Task: estimate the SCAN+rVV10 result for CdSnO2 [Pmm2] (at 4 GPa).
Answer: mean electron mass 0.30 m_e

Task: estimate the PET-MAD-S 1.6 (machine-learned potential) result for rhombohedral LiAg2PCl6 [R3, rhombohedral].
Answer: volume 32.9 Å³/atom

Task: estimate the DFT-r2SCAN result for hexagonal MgAu2Ga intermetallic [P63/mmc, hexagonal] (+1% biaxial strain in the (11-20) plane).
Answer: lattice constant a 4.401 Å, lattice constant c 8.786 Å, density 11.11 g/cm³, mean distance to the nearest neighbour 2.702 Å, shortest distance from Ga to its first shell of neighbours 2.641 Å and longest distance from Ga to its first shell of neighbours 2.672 Å
When unstrained MgAu2Ga (P63/mmc) is measured, a = 4.402, c = 8.54 Å (297 K, X-ray diffraction).

Q: What does optB88-vdW give for La2CrIr3P4 [P-4m2]?
A: The calculated band gap is 0.00 eV.

Task: estimate the PET-MAD-S 1.6 (machine-learned potential) result for Lu6IrTeSe [P-62c].
Answer: energy of formation -0.94 eV/atom

Q: What does r²SCAN+D3(BJ) give for monoclinic SnGeO3 [P21/m, monoclinic] (remark: doubtful: it relaxed to a cell whose proportions differ from the given one's by over 8%)?
A: The volume is 13.6 Å³/atom.

Q: What does BLYP give for monoclinic AgCu4NiSn2 intermetallic [Pm, monoclinic]?
A: The density of states within about 0.2 eV of the Fermi level is 0.374 states/eV per atom.

Task: estimate the GW (G0W0@PBEsol) result for B2 PdAl (+1.6% biaxial strain in the (001) plane).
Answer: calculated band gap 0.00 eV

Q: What does vdW-DF-C09 give for orthorhombic scandium cobalt carbide (ScCoC2) [Amm2, orthorhombic] (remark: doubtful)?
A: The mean Fermi velocity is 2.429 10⁵ m/s.

Task: estimate the HSE06+D3 result for triclinic C6H17SbN2O5 [P-1, triclinic].
Answer: calculated smallest direct gap 4.232 eV and hole mass (harmonic mean over directions) 7.441 m_e

Q: What does GW (G0W0@PBEsol) give for demicheleite-(Br) (BiSBr)?
A: The calculated band gap is 2.68 eV.
Measurements on BiSBr (Pnma) find an optical gap of 1.96 eV (optical absorption).

Task: estimate the DFT-PBEsol result for CoNi4 [I4/m] (+1.5% shear strain between [110] and [001]).
Answer: density of states within about 0.2 eV of the Fermi level 1.319 states/eV per atom, spin polarisation near the Fermi level -74.80 %, largest spin moment on one atom 1.708 μB, energy relative to the unstrained cell 1.159 meV/atom and shear stress 2.393 GPa

Task: estimate the DFT-PBEsol result for orthorhombic VMoPt14 intermetallic [Imm2, orthorhombic].
Answer: energy of formation -0.14 eV/atom

Q: What does rVV10 give for ferroelectric thiourea (CH4N2S) (at 4 GPa)?
A: The calculated band gap is 2.88 eV.

Task: estimate the DFT-HSE06 result for orthorhombic calcium manganese oxide (CaMn2O5) [Pmmn, orthorhombic] (remark: not the ground state).
Answer: calculated band gap 1.40 eV

Task: estimate the DFT-r2SCAN result for orthorhombic TiRuNi3Al3 intermetallic [Amm2, orthorhombic] (+0.8% uniaxial strain along [100]).
Answer: volume 12.6 Å³/atom

Task: estimate the DFT-r2SCAN result for rhombohedral zirconium titanium molybdenum nitride (Zr2Ti2Mo3N7) [R3m, rhombohedral].
Answer: volume 10.5 Å³/atom

Task: estimate the DFT-r2SCAN result for tetragonal iron palladium antimonide (FePdSb) [P4/nmm, tetragonal].
Answer: density 9.207 g/cm³, mean distance to the nearest neighbour 2.750 Å, lattice constant a 3.912 Å, lattice constant c 6.695 Å and mean distance from the Sb site to its 5 nearest neighbours 2.767 Å

Q: What does rVV10 give for GeH3BCl5PPb [P21/m] (at 1 GPa) (remark: doubtful)?
A: The hole mass (harmonic mean over directions) is 2.561 m_e.

Q: What does r²SCAN+D3(BJ) give for monoclinic bismuth telluride (Bi2Te3) [C2/m, monoclinic]?
A: The mean distance from the Bi site to its 6 nearest neighbours is 3.154 Å.

Task: estimate the DFT-PBEsol result for hexagonal Y2O3 [P-3m1, trigonal] (-2% uniaxial strain along [11-20]).
Answer: mean electron mass 0.78 m_e

Task: estimate the optB86b-vdW result for tetragonal Ru4Pd4Ni intermetallic [I4/mmm, tetragonal].
Answer: calculated band gap 0.00 eV

Q: What does DFT (LDA) give for triclinic V2WSiGe5 [P1, triclinic]?
A: The density of states within about 0.2 eV of the Fermi level is 0.487 states/eV per atom.

Q: What does PBEsol+SOC give for inverse Heusler Fe2CoGe (+2% uniaxial strain along [001])?
A: The density of states within about 0.2 eV of the Fermi level is 0.495 states/eV per atom, the largest spin moment on one atom is 2.620 μB and the largest orbital moment on one atom, in size is 0.052 μB.